DFT results

| crystal | space group | system | theory | cell volume per atom [A^3/atom] | lab value |
|---|---|---|---|---|---|
| C4H5N3O2 | P1, No. 1 | at 6 GPa | HSE06+D3(BJ) | 7.7 | C4H5N3O2 (P1) at ambient pressure: volume 9.69 Å³/atom (105 K, diffraction) |
| double perovskite Ba2CoMoO6 | - | - | PBEsol | 12.7 | volume 13.22 Å³/atom (diffraction) |
| Cd8Mg2SeSTe8 | P1, No. 1 | - | r2SCAN | 33.1 | - |
| BiInS3 | R3m | - | rVV10 | 24.9 | - |